Simulation summary

Q: What does SevenNet-l3i5 (machine-learned potential) give for LaRuFe₂O₆ in No. 146 (remark: without LO-TO splitting)?
A: The top zone-centre optical mode is 514 1/cm.

Q: What does PBEsol give for HfNbSi₂ in No. 166?
A: The E_f is -0.43 eV atom⁻¹.

Task: estimate the r2SCAN+D3(BJ)+SOC result for B1 MgTe (ε_[111] = +2%, uniaxial).
Answer: calculated minimum direct band gap 2.657 eV
As measured, unstrained MgTe (zincblende, F-43m) has a band gap of 3.4 eV (direct, low temperature).

Task: estimate the PBE result for K₈Te₃Se in No. 221.
Answer: total (electronic + ionic) dielectric constant 6.4

Q: What does LDA give for TiNbSi₂ in No. 47 (ε_[010] = +1.5%, uniaxial)?
A: The d_max from Nb to its first coordination shell is 2.908 angstrom and the avg. transverse strain ε_T is -0.681 %.

Task: estimate the PBEsol result for gamma′-Co₄N.
Answer: C44 88.49 GPa, maximum local spin moment 1.899 μB, Poisson's ratio ν_H in the Hill approximation 0.308, polycrystalline P-wave velocity 6.917 km s⁻¹, shear sound speed (polycrystalline) 3.644 km s⁻¹ and elastic-constant Debye temperature T_D 565.4 K
When Co4N (Pm-3m) is measured, the ordered moment is 1.75 μB (film, for Co, 17 K, polarised neutron reflectivity at 0.5 T).

Task: estimate the PBEsol result for In₄AlAs₂Sb₃ in No. 160.
Answer: volume per atom 30.9 A^3/atom

Q: What does PBEsol give for HfNbTi₂O₈ in No. 8 (under biaxial strain of -0.8% in the (100) plane)?
A: The calculated band gap is 0.00 eV.

Q: What does revPBE give for cubic spinel CdIn₂O₄ (under biaxial strain of +1.6% in the (001) plane)?
A: The calculated band gap is 0.93 eV.

Task: estimate the PBEsol result for CrMoO₆ in No. 123 (external pressure of 7.5 GPa) (remark: doubtful).
Answer: N(E) within ~0.2 eV of E_F 0.452 states/eV per atom

Task: estimate the r2SCAN result for TaNbC₂ in No. 12.
Answer: d_min(Ta–first shell) 2.223 angstrom and d_max from Ta to its first coordination shell 2.235 angstrom

Task: estimate the r2SCAN+rVV10 result for In₃GaSb₄ in No. 8.
Answer: calculated band gap 0.00 eV